## tetragonal MoVN2 [P4/mmm]
PBEsol results
density of states within about 0.2 eV of the Fermi energy: 0.748 states/eV per atom
mean Fermi speed: 4.279 10⁵ m/s

## cubic FeAg3 [Pm-3m], lattice parameters set to AlAg3 values
LDA results
density of states within about 0.2 eV of the Fermi energy: 1.897 states/eV per atom
mean Fermi speed: 1.793 10⁵ m/s
spin polarisation in the vicinity of the Fermi level: -81.60 %
largest single-site spin moment (m_max): 3.045 Bohr magnetons

## rhombohedral Ta2Nb2WC5 [R-3m], +2% biaxial strain in (0001), no Poisson relaxation
r²SCAN results
remark: doubtful: the k-mesh, or the interpolation on it, may be too coarse
density of states within about 0.2 eV of the Fermi energy: 0.383 states/eV per atom

## tetragonal HgBa2CoO4 [P4/mmm]
RPBE+U results
density of states within about 0.2 eV of the Fermi energy: 0.219 states/eV per atom
spin polarisation in the vicinity of the Fermi level: -29.22 %
largest single-site spin moment (m_max): 2.513 Bohr magnetons

## rhombohedral ordered Hf0.75Ti0.25N [R-3m], +2.4% biaxial strain parallel to (10-10)
PBEsol results
density of states within about 0.2 eV of the Fermi energy: 0.327 states/eV per atom
ΔE vs. the undeformed cell: 20.84 meV atom⁻¹
average in-plane stress (tensile positive): 12.20 GPa

## orthorhombic Al2Cu [Immm]
LDA results
density of states within about 0.2 eV of the Fermi energy: 0.345 states/eV per atom
mean Fermi speed: 10.89 10⁵ m/s

## rhombohedral CuScGaO4 [R3m]
PBEsol results
density of states within about 0.2 eV of the Fermi energy: 0.448 states/eV per atom
spin polarisation in the vicinity of the Fermi level: -66.74 %
largest single-site spin moment (m_max): 0.513 Bohr magnetons

## tetragonal TiNbC2 [P4/mmm], P = 4.5 GPa
r²SCAN results
density of states within about 0.2 eV of the Fermi energy: 0.305 states/eV per atom
mean Fermi speed: 6.640 10⁵ m/s

## NaTiNBr [R3m], -1.5% biaxial strain in the (0001) plane
SCAN results
density of states within about 0.2 eV of the Fermi energy: 0.195 states/eV per atom
mean Fermi speed: 2.464 10⁵ m/s
spin polarisation in the vicinity of the Fermi level: 76.50 %
largest single-site spin moment (m_max): 0.828 Bohr magnetons

## cubic ordered Hf0.5Zr0.5 [Pm-3m]
PBEsol results
density of states within about 0.2 eV of the Fermi energy: 1.694 states/eV per atom
mean Fermi speed: 4.032 10⁵ m/s
ΔE (vs. P-6m2 phase): 115.2 meV atom⁻¹

## Pd, +2% biaxial strain in (001), no Poisson relaxation
LDA results
density of states within about 0.2 eV of the Fermi energy: 2.211 states/eV per atom
mean Fermi speed: 2.852 10⁵ m/s

## cubic SrPbO3 [Pm-3m]
RPBE+D3 results
density of states within about 0.2 eV of the Fermi energy: 0.114 states/eV per atom

## tetragonal VMoC2 [P4/mmm]
PBE results
density of states within about 0.2 eV of the Fermi energy: 0.576 states/eV per atom
mean Fermi speed: 5.268 10⁵ m/s

## TiTaRu2 [Fm-3m]
PW91 results
remark: doubtful
density of states within about 0.2 eV of the Fermi energy: 0.833 states/eV per atom

## orthorhombic TiNbO4 [Cmmm]
PBEsol results
density of states within about 0.2 eV of the Fermi energy: 0.599 states/eV per atom

## cubic perovskite SrRuO3
PBE results
density of states within about 0.2 eV of the Fermi energy: 0.552 states/eV per atom
spin polarisation in the vicinity of the Fermi level: 4.30 %
largest single-site spin moment (m_max): 1.022 Bohr magnetons
lab value: SrRuO3 (Pnma): ordered moment 1.4 μB (for Ru, neutron powder diffraction)

## cubic NiCuAl [F-43m]
LDA results
density of states within about 0.2 eV of the Fermi energy: 0.511 states/eV per atom
mean Fermi speed: 7.382 10⁵ m/s

## orthorhombic AuCuSn2 [Pnnm], +2% uniaxial deformation along [010]
RPBE results
density of states within about 0.2 eV of the Fermi energy: 0.325 states/eV per atom

## orthorhombic NiPb2 [Pnnm]
PBE results
density of states within about 0.2 eV of the Fermi energy: 0.584 states/eV per atom
directionally averaged bare plasma frequency: 5.135 eV
direction-averaged ρλ: 12.65 10⁻¹⁶ Ω m²

## trigonal ordered Sn0.5Ge0.5Pb2 [P3m1]
PBE results
density of states within about 0.2 eV of the Fermi energy: 0.220 states/eV per atom

## cubic AsTe [Fm-3m], +0.5% biaxial strain parallel to (001)
revTPSS results
density of states within about 0.2 eV of the Fermi energy: 0.531 states/eV per atom
mean Fermi speed: 15.05 10⁵ m/s
ΔE vs. the undeformed cell: 0.610 meV atom⁻¹
average in-plane stress (tensile positive): 0.775 GPa

## ZrGe2 [Fddd], on the lattice of TiGe2
PBE results
density of states within about 0.2 eV of the Fermi energy: 0.292 states/eV per atom

## orthorhombic AlAg [Cmmm]
PBE results
density of states within about 0.2 eV of the Fermi energy: 0.277 states/eV per atom
mean Fermi speed: 10.66 10⁵ m/s

## CuSe, ultrathin sheet, lattice parameters set to FeSe values
PBEsol results
density of states within about 0.2 eV of the Fermi energy: 0.625 states/eV per atom

## C15 CaPt2 [Fd-3m]
rSCAN results
density of states within about 0.2 eV of the Fermi energy: 0.640 states/eV per atom

## rhombohedral BiInAsSb [R3m], lattice parameters set to BiAlAsSb values
r2SCAN+SOC results
density of states within about 0.2 eV of the Fermi energy: 0.470 states/eV per atom

## W7Mo [C2/m], +1.6% uniaxial strain along [010]
PBE results
density of states within about 0.2 eV of the Fermi energy: 0.481 states/eV per atom
ΔE vs. the undeformed cell: 4.396 meV atom⁻¹
uniaxial stress σ (positive in tension): 5.632 GPa

## LaTaTe [P4/nmm], at 8 GPa
PW91 results
density of states within about 0.2 eV of the Fermi energy: 1.422 states/eV per atom

## trigonal CaAl2Ge2 [P-3m1], -0.8% uniaxial deformation along [0001]
PBE results
density of states within about 0.2 eV of the Fermi energy: 0.118 states/eV per atom
ΔE vs. the undeformed cell: 0.393 meV atom⁻¹
uniaxial stress σ (positive in tension): -0.672 GPa

## tetragonal Pb2TiNbO6 [P4/mmm]
LDA results
density of states within about 0.2 eV of the Fermi energy: 0.239 states/eV per atom

## monoclinic FeTi2S2Se2 [C2/m], P = 10 GPa
r2SCAN+rVV10 results
density of states within about 0.2 eV of the Fermi energy: 0.444 states/eV per atom

## Cu3Sb [Pmmn], on the lattice of Ni3Sb
PBE results
density of states within about 0.2 eV of the Fermi energy: 0.152 states/eV per atom